First-principles data

crystal; symmetry; case; method; remark; result; experiment
ordered Ta0.5Nb0.5N; Cm; -; LDA; -; "lattice constant a 10.33 Å; lattice constant b 5.753 Å; lattice constant c 5.165 Å; density 11.32 g/cm³; mean distance to the nearest neighbour 2.070 Å; β of the conventional cell 120.0 °"; -
As2Ga3P; P3m1; -; PET-OMAD-S (machine-learned potential); -; formation energy -0.33 eV per atom; -
Ni2CuSn; Ama2; -; PET-MAD-S 1.6 (machine-learned potential); -; volume 12.9 Å³ per atom; Ni2CuSn (Fm-3m): volume 13.05 Å³/atom (diffraction)
β-tungsten monoboride; -; -; r²SCAN; -; "density of states within about 0.2 eV of the Fermi level 0.374 states/eV per atom; mean Fermi velocity 6.986 10⁵ m/s; melting point 2697 K"; melting point 2800 °C, or 3073 K (β)
cesium copper trichloride; C2221; +0.5% equibiaxial strain in (001); SevenNet-0 (machine-learned potential); -; volume 29.2 Å³ per atom; unstrained CsCuCl3 (P6122): volume 26.94 Å³/atom (diffraction)
rhombohedral molybdenum disulphide; -; ε_[0001] = +1%, uniaxial; LDA; -; volume 17.0 Å³ per atom; unstrained MoS2 (R3m): volume 17.61 Å³/atom (diffraction)
Cu2GaAlO4; P-3m1; +3% biaxial strain in the (0001) plane, other dimensions held; GGA-PBE; without LO-TO splitting; highest zone-center phonon 709 cm⁻¹; -
ZrPtSi; F-43m; -; GGA-PBEsol; -; static dielectric constant 20.1; -